Calculations on a sheet of alpha-SnSe (space group Pnma) (1 layer) with LDA yield a CBM depth below vacuum of 3.8 eV. As measured, SnSe (orthorhombic (GeS-type, Pnma)) has an electron affinity of 4.03 eV ((100) face, photoemission plus optical absorption).
With r²SCAN, we obtain for a 2D sheet of Bi2 Ge1 Te4 (space group No. 166) (number of layers: 1) a CBM depth below vacuum of 4.2 eV.